First-principles data

| Crystal | Symmetry | System | experiment | Method | Remark | Result |
|---|---|---|---|---|---|---|
| wurtzite zinc oxide | - | - | - | WC | - | lowest zone-center optical phonon frequency (negative if imaginary) 54.18 1/cm |
| cubic PTO | Pm-3m | under 8 GPa pressure | - | WC | doubtful | CBM effective mass 0.63 m₀ |
| ZrMoN2 | P-6m2 | - | - | RPBE | - | density of states within about 0.2 eV of the Fermi energy 0.427 states/eV per atom |
| zincblende SiGe | F-43m | - | - | optB88-vdW | - | shear modulus (VRH average) 55.84 GPa; isotropic Young's modulus in the Voigt–Reuss–Hill (VRH) scheme 132.7 GPa; energy relative to the P3m1 phase 0.34 meV per atom |
| In5GaAlN7 | R3m | -1.2% (0001) biaxial strain | - | DFT-PBE | - | relative change in the (0001) interplanar spacing 0.680 % |
| Pd3Ni5Ge2Si2 | P3m1 | - | - | PET-OMat-S (machine-learned potential) | without LO-TO splitting | highest Γ-point phonon frequency 349 1/cm |
| GeSb2Te4 | - | sheet | - | hybrid DFT (HSE06) | - | calculated electronic band gap 0.58 eV |
| RuCoAl2 | Fm-3m | - | - | DFT-PBE | - | mean atomic volume 12.6 Å³/atom |
| Sn7Ge3Pb2 | P3m1 | - | - | MACE-MPA-0 (machine-learned potential) | - | bulk modulus 34 GPa |
| CuIn | Pm-3m | - | - | DFT-PBE | - | density of states within about 0.2 eV of the Fermi energy 0.408 states/eV per atom; energy relative to the P4/mmm phase 6.34 meV per atom |
| tungsten ditelluride (WTe2) | - | 2D slab | - | DFT-PBE | - | average in-plane Young's modulus of the sheet 87.26 N/m |
| Cd4S3Se | P3m1 | - | - | DFT-PBEsol | - | mean atomic volume 25.6 Å³/atom |
| Hf2SSe2Te | P3m1 | under 2 GPa pressure | - | optB86b-vdW | - | density of states within about 0.2 eV of the Fermi energy 0.215 states/eV per atom |
| AgAl5S8 | F-43m | - | - | DFT-PBE | - | CBM effective mass 0.21 m₀ |
| 2H-copper gallium oxide | P63/mmc | - | CuGaO2 (R-3m): volume 11.32 Å³/atom (diffraction) | DFT-PBE | - | mean atomic volume 11.4 Å³/atom |
| Ag3Cu3Al2 | Pm | - | - | DFT-PBE | - | crystallographic density D_x 7.923 g cm⁻³; mean distance to the closest neighbouring atom 2.661 angstrom; unit-cell edge length a 4.845 angstrom; unit-cell parameter b 4.419 angstrom; unit-cell parameter c 5.564 angstrom; lattice angle β of the conventional cell 91.17 deg |
| SZO (SrZrO3) | Imma | - | - | HSE06@PBE | - | calculated direct band gap 5.649 eV |
| Co3NiSi8 | R-3m | under 20 GPa pressure | - | MS2 | - | density of states within about 0.4 eV of the Fermi energy 0.233 states/eV per atom |
| K2CuFeCl6 | P4/mmm | - | - | AM05 | - | density of states within about 0.2 eV of the Fermi energy 0.539 states/eV per atom; spin polarization around the Fermi energy -52.94 %; largest single-site spin moment (m_max) 3.578 μ_B |
| Re2SSe3 | - | 2D slab | - | DFT-PBEsol | - | mean distance to the closest neighbouring atom 2.439 angstrom; separation of the outermost nuclei along the surface normal 3.555 angstrom; unit-cell edge length a 3.081 angstrom; unit-cell parameter b 5.823 angstrom; average Re-site bond length (6 nearest neighbors) 2.498 angstrom |
| ScAlO3 | R32 | - | ScAlO3 (Pnma): volume 9.30 Å³/atom (293 K, diffraction) | DFT-PBEsol | - | mean atomic volume 10.1 Å³/atom |
| Ga2PAs | Cm | - | - | DFT-PBE | - | polycrystalline transverse sound velocity 3.162 km s⁻¹; elastic Debye temperature θ_D 370.7 K |
| GaBP2 | R3m | - | - | DFT-PBE | - | mean atomic volume 16.1 Å³/atom |
| Hg10SSe8Te | Cm | - | - | DFT-PBEsol | - | calculated electronic band gap 0.00 eV |